When Rb2KInH6 (space group Fm-3m) is calculated with G0W0 with the Bethe-Salpeter equation (from r2SCAN) (remark: estimated for the indirect exciton, with the direct one at 3.80 eV), the theoretical optical gap E_opt from G_0W_0 plus the Bethe-Salpeter equation is 3.48 eV. When V2MoO8 (space group P1) (no spin) is calculated with r2SCAN+rVV10, the mean atomic volume is 13 Å3/atom. In experiments on V2MoO8 (Cmm2), the volume is 13.18 Å³/atom (diffraction). When NaBeCl3 (space group P-1) is calculated with r2SCAN0, the theoretical electronic band gap is 8.1 eV. We ran r2SCAN+U on CrWCl6 (space group P2/m) (gap: own, wavelength: 589, thickness: 500) and found that its double refraction for 589 nm light is 0.242. When CuAl2PN4 (space group Pnma) is calculated with DFT (r2SCAN), the heat of formation is -1.0 eV/atom. When CaSnF6 (space group R-3) is calculated with DFT (r2SCAN), the mean atomic volume is 17 Å3/atom. We ran r2SCAN+rVV10 on cesium tetraiodogallate (space group I-4) and found that its density ρ is 4.55 g cm⁻³, its E_hull (compound itself excluded from the hull) is -77 meV/atom and its atomization energy per atom is 2.64 eV/atom. We ran DFT (r2SCAN) on KLaNbMoO6 (space group C2/c) and found that its heat of formation is -2.8 eV/atom. We ran hybrid DFT (HSE06) on Cs2BeB2O5 (space group Imm2) and found that its theoretical minimum vertical gap between the valence and conduction bands is 5.26 eV. When a (101)-oriented NiRhP surface (space group P4/nmm) (nonmagnetic calculation) is calculated with DFT (r2SCAN), the E_surf is 1.8 J/m2. When dysprosium oxychloride (space group P4/nmm) is calculated with DFT (r2SCAN) (remark: 4f moments left out), the net spin moment is 0.0 Bohr magnetons per atom. Measurements on it find a saturation moment per atom of 3.067 μB (tetragonal PbFCl-type, single crystal, in a saturating field, along a, 2 K, magnetometry). When BaZnSn2 (space group P4/nmm) is calculated with DFT (r2SCAN), the heat of formation is -0.4 eV/atom. When Ti2BS (space group P63/mmc) is calculated with DFT (PBE), the mean atomic volume is 13 Å3/atom. When Pb2Cu2OF6 (space group P1) is calculated with DFT (r2SCAN), the maximum local moment m_max is 0.79 μ_B, the magnetisation μ_0M is 0.07 T and the energy gain of the FM state over the most stable alternative spin configuration is -20.1 meV per magnetic atom. We ran DFT (r2SCAN) on ReNF (space group Pnma) and found that its mean atomic volume is 12 Å3/atom. We ran DFT (r2SCAN) on Ti4MoGeB2 (space group I4/mcm) and found that its density ρ is 5.91 g cm⁻³, its E_hull (compound itself excluded from the hull) is -16 meV/atom, its atomization energy per atom is 5.81 eV/atom and its electronic DOS g(E_F) is 0.65 per eV per atom. We ran DFT (r2SCAN) on KSiB2 (space group I4/mmm) and found that its theoretical minimum vertical gap between the valence and conduction bands is 0.73 eV. When V4OF6 (space group P4/mmm) is calculated with r2SCAN+U, the density ρ is 4.05 g cm⁻³. We ran DFT (r2SCAN) on antiperovskite Sm3TlC and found that its heat of formation is -0.5 eV/atom. We ran DFT (r2SCAN) on Heusler ScNi2In and found that its bulk modulus K is 133 GPa. When FeVF8 (space group C2/m) is calculated with r2SCAN+U, the density ρ is 2.84 g cm⁻³ and the E_hull (compound itself excluded from the hull) is 7 meV/atom. We ran r2SCAN+rVV10 on BaCu2O2Br (space group I4/m) and found that its net spin moment is 0.0 Bohr magnetons per atom. When Zr10Fe10Si10H9 (space group P-4) is calculated with DFT (r2SCAN), the heat of formation is -0.6 eV/atom. When Np2Pt3Si4 (space group Cmcm) is calculated with DFT (PBEsol), the maximum local moment m_max is 3.52 μ_B, the magnetisation μ_0M is 0.00 T and the magnitude of the spin polarization at the Fermi level is 0.0 %.